* BaGeAs2O8 in C2/m: HSE06 hybrid DFT lattice constant a 8.183 Å, lattice constant b 5.316 Å, lattice constant c 7.840 Å, density 4.763 g/cm³, β of the conventional cell 94.25 °
* TiN (titanium(III) nitride), -2% biaxial strain in the (111) plane: r2SCAN meta-GGA lattice constant a 4.195 Å, density 5.570 g/cm³, mean distance to the nearest neighbour 2.098 Å, shortest distance from N to its first shell of neighbours 2.098 Å, longest distance from N to its first shell of neighbours 2.098 Å, strain normal to the (111) plane 1.322 % [lab value: unstrained TiN (cubic, Fm-3m): density 5.39 g/cm³ (298 K, from lattice constants); unstrained TiN (rock salt (B1), Fm-3m): a = 4.234 Å (powder, X-ray diffraction)]
* ordered CuIn0.5Al0.5O2 in P2/m: r2SCAN meta-GGA lattice constant a 5.406 Å, lattice constant b 3.059 Å, lattice constant c 5.988 Å, density 5.869 g/cm³, mean distance to the nearest neighbour 1.891 Å, β of the conventional cell 108.0 °
* Ti4Pt3NiGe4 (titanium platinum nickel germanide) in R3m: r2SCAN meta-GGA lattice constant a 4.152 Å, lattice constant c 40.72 Å, density 9.227 g/cm³, mean distance to the nearest neighbour 2.511 Å
* BeZn4SeTe4 in Imm2, -1.5% biaxial strain in the (001) plane: r2SCAN meta-GGA lattice constant a 4.128 Å, lattice constant b 20.77 Å, lattice constant c 5.997 Å, density 5.552 g/cm³, mean distance to the nearest neighbour 2.501 Å, shortest distance from Te to its first shell of neighbours 2.448 Å
* Ti3C (titanium carbide) in Immm: r2SCAN meta-GGA lattice constant a 3.082 Å, lattice constant b 4.172 Å, lattice constant c 9.083 Å, density 4.425 g/cm³, mean distance to the nearest neighbour 2.093 Å
* WMoTe4 in R3m: r²SCAN+rVV10 lattice constant a 3.544 Å, lattice constant c 42.79 Å, density 8.455 g/cm³, mean distance to the nearest neighbour 2.722 Å
* ordered W0.5Mo0.5Pd2 in P4/mmm: GGA-PBEsol lattice constant a 2.735 Å, lattice constant c 11.79 Å, density 13.29 g/cm³, mean distance to the nearest neighbour 2.723 Å
* ordered Mg0.5Cd0.5Sc4Zr in I4/mmm: r2SCAN meta-GGA lattice constant a 4.579 Å, lattice constant c 27.16 Å, density 3.959 g/cm³, mean distance to the nearest neighbour 3.165 Å, shortest distance from Mg to its first shell of neighbours 3.131 Å, longest distance from Mg to its first shell of neighbours 3.238 Å
* anti-CdI2-type dititanium monoxide, +2% uniaxial strain along [1-100]: r2SCAN meta-GGA lattice constant a 2.994 Å, lattice constant c 4.787 Å, density 5.055 g/cm³, mean distance to the nearest neighbour 2.134 Å, shortest distance from Ti to its first shell of neighbours 2.134 Å, longest distance from Ti to its first shell of neighbours 2.162 Å [lab value: unstrained Ti2O (anti-CdI2 type, P-3m1): a = 2.959 Å (298 K); unstrained Ti2O (hexagonal, P-3m1): density 5 g/cm³ (X-ray density)]
* SrCaSi (strontium calcium silicide) in P42/mmc: r2SCAN meta-GGA lattice constant a 5.246 Å, lattice constant c 7.406 Å, density 2.539 g/cm³, mean distance to the nearest neighbour 3.210 Å
* CdZn4Se4Te in R3m, at 2 GPa: r2SCAN meta-GGA lattice constant a 4.066 Å, lattice constant c 50.65 Å, density 5.615 g/cm³, mean distance to the nearest neighbour 2.471 Å, shortest distance from Te to its first shell of neighbours 2.600 Å, longest distance from Te to its first shell of neighbours 2.718 Å
* Rb2LiGaF6 (rubidium lithium gallium fluoride) in Fm-3m: r2SCAN meta-GGA lattice constant a 8.155 Å, density 4.429 g/cm³, mean distance to the nearest neighbour 2.133 Å [lab value: a = 8.208 Å (powder, X-ray diffraction)]
* beta-copper tetraiodomercurate in I-42m: HSE06 hybrid DFT lattice constant a 6.174 Å, lattice constant c 12.62 Å, density 5.768 g/cm³, mean distance to the nearest neighbour 2.671 Å, shortest distance from I to its first shell of neighbours 2.645 Å, longest distance from I to its first shell of neighbours 2.832 Å [lab value: a = 6.07, c = 12.15 Å (powder), density 6.009 g/cm³]
* In4AlPAs4 in Imm2: HSE06 hybrid DFT lattice constant a 4.225 Å, lattice constant b 4.225 Å, lattice constant c 29.93 Å, density 5.079 g/cm³, mean distance to the nearest neighbour 2.569 Å, shortest distance from As to its first shell of neighbours 2.495 Å
* orthorhombic platinum monosilicide: r2SCAN meta-GGA lattice constant a 5.618 Å, lattice constant b 3.612 Å, lattice constant c 5.943 Å, density 12.29 g/cm³, mean distance to the nearest neighbour 2.416 Å, shortest distance from Si to its first shell of neighbours 2.416 Å [lab value: a = 5.93 Å (oP8, on the paper's own axes), density 12.394 g/cm³ (MnP type, X-ray density)]
* Co-Ni-Al compound Co2NiAl3 in C2/m: r2SCAN meta-GGA lattice constant a 8.360 Å, lattice constant b 3.800 Å, lattice constant c 4.916 Å, density 6.035 g/cm³, mean distance to the nearest neighbour 2.398 Å, β of the conventional cell 114.9 °
* Mg2Cd5STe6 in R3m, +1.2% biaxial strain in the (0001) plane: HSE06 hybrid DFT lattice constant a 4.610 Å, lattice constant c 77.14 Å, density 4.943 g/cm³, mean distance to the nearest neighbour 2.760 Å, shortest distance from S to its first shell of neighbours 2.435 Å, longest distance from S to its first shell of neighbours 2.729 Å
* TiTaGaC (titanium tantalum gallium carbide) in P-3m1, +1.5% biaxial strain in the (0001) plane: r2SCAN meta-GGA lattice constant a 3.132 Å, lattice constant c 13.34 Å, density 9.096 g/cm³, mean distance to the nearest neighbour 2.317 Å, shortest distance from Ta to its first shell of neighbours 2.180 Å, longest distance from Ta to its first shell of neighbours 2.180 Å
* Ga3NPAs in Cm: r2SCAN meta-GGA lattice constant a 12.23 Å, lattice constant b 3.683 Å, lattice constant c 5.158 Å, density 5.184 g/cm³, mean distance to the nearest neighbour 2.117 Å, mean distance from Ga to its nearest neighbour 2.007 Å
* CaSnTe2 (calcium tin telluride) in P1: GGA-PBEsol lattice constant a 4.456 Å, lattice constant b 4.455 Å, lattice constant c 6.307 Å, density 5.491 g/cm³, mean distance to the nearest neighbour 3.147 Å, mean distance from Sn to its 3 nearest neighbours 3.149 Å
* Mg3BN3 (magnesium boronitride) in P4/mmm, -2.4% uniaxial strain along [110]: r2SCAN meta-GGA lattice constant a 3.060 Å, lattice constant c 7.867 Å, density 2.836 g/cm³, mean distance to the nearest neighbour 1.743 Å, shortest distance from N to its first shell of neighbours 1.340 Å, longest distance from N to its first shell of neighbours 2.204 Å [lab value: Mg3BN3 (tetragonal, high-pressure phase): density 2.75 g/cm³]
* Ti2CSi MAX phase: r2SCAN meta-GGA lattice constant a 3.047 Å, lattice constant c 12.79 Å, density 4.386 g/cm³, mean distance to the nearest neighbour 2.257 Å [lab value: a = 3.047, c = 12.804 Å (powder XRD)]
* Au-In compound AuIn2 in I4/mcm: r2SCAN meta-GGA lattice constant a 6.791 Å, lattice constant c 5.784 Å, density 10.62 g/cm³, mean distance to the nearest neighbour 2.931 Å [lab value: AuIn2 (Fm-3m): density 10.3 g/cm³]